monoclinic AlAs5In4 (Cm, No. 8) by PBE => lattice constant a 14.25 Å, lattice constant b 4.302 Å, lattice constant c 10.53 Å, density 5.087 g/cm³, mean distance to the nearest neighbour 2.596 Å, β of the conventional cell 119.5 °
monoclinic PdPtSe4 (P21/c, No. 14) by r²SCAN (remark: doubtful: it includes the strain energy of another functional's geometry) => formation energy -0.32 eV per atom
Ni2CuZn (Fm-3m), (110) surface, 8.1 Å film by MACE-MPA-0 (machine-learned potential) => surface energy 1.52 J/m²
rock-salt TiN (Fm-3m), (110) surface, 4.5 Å film by PBE => mean distance to the nearest neighbour 2.060 Å, distance between the film's outermost nuclei 2.959 Å, shortest distance between two atoms 2.013 Å
tetragonal AlInP2 (P-4m2, No. 115) by revPBE (remark: doubtful: it includes the strain energy of another functional's geometry) => energy of mixing from InP and AlP in the F-43m structure 16.89 meV/atom
Ge2Si3 (C2/m), P substituting for Ge (next to 3 Ge and 1 Si), 1 in 12 by r²SCAN => calculated widest gap near the Fermi level 0.622 eV, calculated gap between filled and empty levels 0.000 eV
(0 1 0) monoclinic Al2PSb surface (Cm, No. 8), 4.1 Å film by LDA (remark: doubtful: it includes the strain energy of another functional's geometry) => surface energy 0.71 J/m²
kalsilite AlKO4Si (P31c, No. 159), gallium substitutional on silicon, 1 in 6 by MACE-MPA-0 (machine-learned potential) => substitution energy 4.82 eV
Li2CdSiGe2 (R3m), neutral Si vacancy, 24-atom cell by PBE (remark: doubtful) => largest shift of a host atom 2.153 Å
(11-20) hcp Zr surface, 6.5 Å film by PBE => calculated band gap 0.00 eV; vs experiment: bulk Zr (P63/mmc): band gap 0 eV (a metal, no gap)
(1 1 0) tetragonal Au4Cr surface (I4/m, No. 87), 13.8 Å film by PW91 => magnetic moment 0.80 μB per atom
monoclinic Ge2SeSn2Te3 (Pm, No. 6), freestanding sheet, 1 layer by LDA (remark: doubtful) => ionization energy 4.17 eV